Simulation summary

(11-20) trigonal WMo2 surface [P-3m1, trigonal], 9.0 Å thick film by DFT (PBE) => work function 4.68 eV
(001) fcc zirconium surface, 4.5 Å thick film by DFT (LDA) => work function 4.34 eV; vs observed: Zr (P63/mmc): work function 4.05 eV (photoelectric measurement)
(11-20) rhombohedral iron palladium surface [R-3m, rhombohedral], 9.5 Å thick film by DFT (PBEsol) => work function 4.16 eV
(110) cubic Mn3Al surface [Fm-3m, cubic], 8.1 Å thick film by DFT (LDA) (remark: not the ground state; doubtful) => work function 4.85 eV
dititanium oxide, (10-11) thin film, film thickness ~11 Å by DFT (r2SCAN) => work function 3.47 eV
(110) face-centered cubic titanium surface, 8.6 Å thick film by DFT (PBE) => work function 3.29 eV; vs observed: Ti (P63/mmc): work function 4.1 eV (approximate value, photoelectric threshold)
(10-10) 4H-silver surface, 10.2 Å thick film by DFT (PBE) => work function 4.31 eV; vs observed: Ag (fcc (A1), Fm-3m): work function 4.5 eV
(11-20) trigonal TiCuAl3 surface [P3m1, trigonal], 8.3 Å thick film by DFT (PBEsol) => work function 3.99 eV
SrAl2Si2 [P-3m1], (11-20) surface, 6.3 Å film by DFT (PBE) (remark: doubtful) => work function 3.46 eV
(100) tetragonal ZrLi surface [P4/nmm, tetragonal], 6.0 Å thick film by DFT (PBE) => work function 3.15 eV
HfTiTe4, sheet by r²SCAN+D3(BJ) => work function 4.81 eV
(110) tetragonal MnNi2 surface [I4/mmm, tetragonal], 5.6 Å thick film by DFT (PBE) => work function 4.52 eV
HfZr2N3 [I4/mmm], (110) surface, 4.5 Å film by DFT (PBEsol) => work function 2.60 eV
monoclinic CoNiO4 [P2/m, monoclinic], isolated sheet, 3-layer-thick film by DFT (LDA) => work function 8.07 eV
(101) tetragonal cupric oxide surface [P42/mmc, tetragonal], 7.7 Å thick film by DFT (PBEsol) => work function 5.53 eV; vs observed: CuO (tenorite, C2/c): work function 5.3 eV
(110) cubic PdIn surface [Pm-3m, cubic], 13.8 Å thick film by DFT (PBEsol) => work function 4.62 eV
Ti2HfCN2 [I4/mmm], (110) surface, 6.6 Å film by DFT (r2SCAN) => work function 2.90 eV
AgAl3, (11-20) thin film, approx. thickness 10 Å, Zn instead of the outermost Ag by DFT (PBEsol) => work function 4.14 eV
NiCu5 [C2/m], (100) surface, 12.2 Å film by DFT (r2SCAN) => work function 4.88 eV
(010) orthorhombic titanium monosilicide surface [Cmmm, orthorhombic], 10.3 Å thick film by PBE+rVV10L => work function 3.75 eV
(100) tetragonal tantalum arsenide surface [I41md, tetragonal], 5.2 Å thick film by DFT (PBEsol) => work function 4.74 eV
(11-20) hexagonal YAuGe surface [P63mc, hexagonal], 4.5 Å thick film by DFT (PBE) => work function 4.07 eV
(010) orthorhombic IrPtSi2 surface [Pmc21, orthorhombic], 18.2 Å thick film by DFT (PBE) => work function 4.70 eV
hcp Cu [P63/mmc], (0001) surface, 6.2 Å film by DFT (PBEsol) => work function 4.90 eV; vs observed: Cu (Fm-3m): work function 4.59 eV
monoclinic VHfS4 [P2/m, monoclinic], isolated sheet, 2-layer-thick film by r²SCAN+rVV10 => work function 6.17 eV
ordered Sn0.5Ge0.5Te2, isolated sheet by r²SCAN+D3(BJ) (remark: doubtful) => work function 5.25 eV
(100) tetragonal MgSc2Ga2 surface [P4/mbm, tetragonal], 3.6 Å thick film by DFT (r2SCAN) => work function 3.53 eV
GeSSe, neutral Se_Ge in a sheet, with -1% equibiaxial in-plane strain applied to a 36-atom cell by DFT (PBEsol) (remark: doubtful) => work function 5.81 eV
(11-20) trigonal TiMoC surface [P3m1, trigonal], 6.0 Å thick film by DFT (PBEsol) => work function 3.58 eV
HfTiSe2Te2 [Pm], sheet, 1 layer by DFT (LDA) (remark: doubtful) => work function 5.21 eV
(110) B32 lithium aluminide surface, 8.9 Å thick film by DFT (r2SCAN) => work function 4.14 eV
rhombohedral graphite (carbon) [R-3m, rhombohedral], isolated sheet, 3-layer-thick film by rSCAN => work function 4.42 eV; vs observed: C (P63/mmc): work function 4.8 eV (film, 7 layers, Kelvin probe force microscopy in ultra-high vacuum)